DFT results

Within DFT (r2SCAN), Gd5Ru2 (space group C2/c) is found to have a zz component of the Ru electric-field-gradient tensor in its principal axis system of 5.41 ×10²¹ V/m², a η of the EFG at Ru of 0.94, a modulus of the ruthenium nuclear quadrupole coupling e²Qq/h of 60.1 MHz and a position of the highest-frequency peak in the ruthenium NQR spectrum of 16.1 MHz.

Ca4ScHf3As8 (space group R-3m) was studied in DFT (r2SCAN), where its ε″ (interband, 0.5 eV) equals 14, its ε″ (interband, 0.75 eV) equals 8.1, its ε″ (interband, 1 eV) equals 5.5, its ε″ (interband, 1.25 eV) equals 13, its ε″ (interband, 1.5 eV) equals 14 and its ε″ (interband, 2 eV) equals 14.

Hf5N2 (space group C2/c) was studied in DFT (r2SCAN), where its density of states at the Fermi level with spin-orbit coupling equals 0.56 per eV per atom and its cohesive energy per atom with spin-orbit coupling (SOC) equals 6.83 eV/atom.

Within DFT (r2SCAN), Mg4RhIrIn2 (space group P-6m2) is found to have an average volume of magnesium atoms by Bader partitioning of 6.9 Å^3, an average volume of rhodium atoms by Bader partitioning of 36.2 Å^3, an average volume of iridium atoms by Bader partitioning of 39.8 Å^3 and an average volume of indium atoms by Bader partitioning of 25.1 Å^3.

La2NiSn3 (space group Cm) was studied in DFT (r2SCAN), where its lightness in the CIE L*a*b* color space equals 77, its redness (a*) equals 2, its color parameter b* equals 3 and its C* equals 4.

NaBaP3O9·3H2O (space group P-1) was studied in DFT (r2SCAN), where its volume equals 12 Å3/atom. Experimentally, it has a volume of 11.88 Å³/atom (diffraction).

Within DFT (r2SCAN), Ti2TaW2Mo4 (space group C2/m) is found to have an elastic constant C46 of 1.7 GPa.

Tl4WF6 (space group P4/mnc) was studied in hybrid DFT (HSE06), where its calculated bandgap energy equals 0.0 eV.